According to HSE06, Hf32O15N32 (P1) has a calculated energy gap of 1.7 eV.
According to r2SCAN, InPO4 (I4_1/amd) has a bulk elastic modulus of 162 GPa. When InPO4 (Cmcm) is measured, the bulk modulus is 97 GPa (powder, synchrotron XRD in a diamond anvil cell).
At the a fit to the RPA's screening (on r2SCAN's bands) level, NaBiS2 (I4_1/amd) shows a range-separation parameter of 1.17 Å⁻¹.
According to r2SCAN+rVV10, Zn3GaS4Cl (Cmc2_1) has an E_form of -1.0 eV/atom.
According to r2SCAN, ZrTa2C (Cmmm) has a volume of 16 Å^3/atom.
According to r2SCAN, Y4Te4I (I4/m) has an E_form of -1.6 eV/atom.
According to BEEF-vdW, on RPBE's structures, Co2OsGe2As4(100) (P2_1/c) (slab: large) has a BEEF-vdW hydrogen adsorption energy E_ads of -0.26 eV, a BEEF-vdW sulfur adsorption energy E_ads of -1.04 eV and a difference in adsorption energies ΔE_ads(H) − ΔE_ads(S) at the BEEF-vdW level of 0.78 eV.
At the r2SCAN level, Ca7LaW7SbO32(001) (P-4) shows a specific surface energy of 0.7 J/m^2.
According to r2SCAN, RbScSnO4 (Pm) has an E_form of -2.5 eV/atom.
According to r2SCAN+rVV10, ordered WSe1.5S0.5 (P6_3/mmc) has a bulk elastic modulus of 53 GPa.
According to r2SCAN+U, V2O5 (P4/n) has a formation energy of a surface O vacancy of 2.07 eV.
According to r2SCAN+rVV10, ordered Mg0.75Zn0.25Se(102) (I-42m) has an ionisation energy of 6.3 eV.
According to r2SCAN+rVV10, CsWS3(112) (Immm) has a specific surface energy of 0.2 J/m^2.
According to the study of adsorption in HSE06 (starting from r2SCAN's structures), BaAl2HfO6(001) (C2/c) has a hybrid-DFT (HSE06) adsorption energy for *F of 2.45 eV.
At the r2SCAN level, TaMoC (P4/nmm) shows a volume of 13 Å^3/atom.
At the r2SCAN, with faces that a learned potential relaxed and DFT didn't level, BaFe10Ge5 (P4/m) shows an E_form of a 5 nm particle from MLFF-relaxed slabs not re-relaxed in DFT of 0.114 eV/atom.
At the r2SCAN level, CoAl3O6(10-14) (R-3) (spin-unpolarized) shows an ionisation energy of 5.7 eV.
According to r2SCAN, Pd3In2 (P-3m1) has a volumetric mass density of 9.66 g/cm^3, a cohesive energy E_c of 3.85 eV/atom and a N(E_F) of 0.40 per eV per atom.
At the r2SCAN level, LiSrSb (P6_3/mmc) shows a G-modulus of 30 GPa and a tensile modulus of 70 GPa.
According to r2SCAN+U, Ni37Os2O40 (P1) has a largest atom-resolved magnetic moment of 1.66 μB and a lowest energy among non-FM spin configurations, referenced to FM of -96 meV per magnetic atom.
At the r2SCAN level, ordered TiCuGe0.5Si0.5 (I4mm) shows a volume of 14 Å^3/atom.
At the r2SCANh level, Cu3AuTiTe4 (P-43m) shows a calculated energy gap of 1.4 eV.
At the r2SCAN+rVV10 level, a neutral Te vacancy in KSr4GaAs2Te3 (P42/m) shows a change in net magnetic moment per vacancy of 0.49 μB.
At the r2SCAN level, LaY3Hf2Ta2N10 (Pm) shows a calculated energy gap of 0.9 eV.
According to r2SCAN+rVV10, without spin-orbit coupling, averaged at 300 K, over all directions, ordered ZnBe4Se3.5S1.5 (P2) has a mean hole effective mass m_h* of 0.60 m₀.
At the HSE06 level, ordered In0.5Ga0.5Sb (Pna2_1) shows a calculated smallest direct band-gap energy E_g,dir of 0.59 eV and a calculated energy gap including spin-orbit interaction of 0.33 eV. In experiments on In0.5Ga0.5Sb (alloy, F-43m), the band gap is 0.34 eV.
According to r2SCAN, CdBeO2 (I-42d) has a calculated energy gap of 1.9 eV.
According to r2SCAN+U, at the ground state's structure, tetragonal SrHfO3 (I4/mcm) has an estimated E_C − E_5d(Ce³⁺) of 0.38 eV.
At the HSE06 level, Rb3La2Ta3O12 (Ia-3d) shows a total magnetic moment per atom of 0.0 μB/atom.
According to r2SCAN+rVV10, MgPt3TlSb (P63/mmc) has a volumetric mass density of 12.78 g/cm^3, an E_compound − E_competing phases of 87 meV per atom, a cohesive energy E_c of 4.66 eV/atom and a N(E_F) of 0.32 per eV per atom.
At the DD-RSH-CAM with spin-orbit coupling level, CsHgCl3 (P3_2) shows a calculated E_g^dir − E_g (DD-RSH-CAM) of 0.29 eV.
According to r2SCAN, In2Se3 (R3m) has a G-modulus of 13 GPa and a tensile modulus of 33 GPa.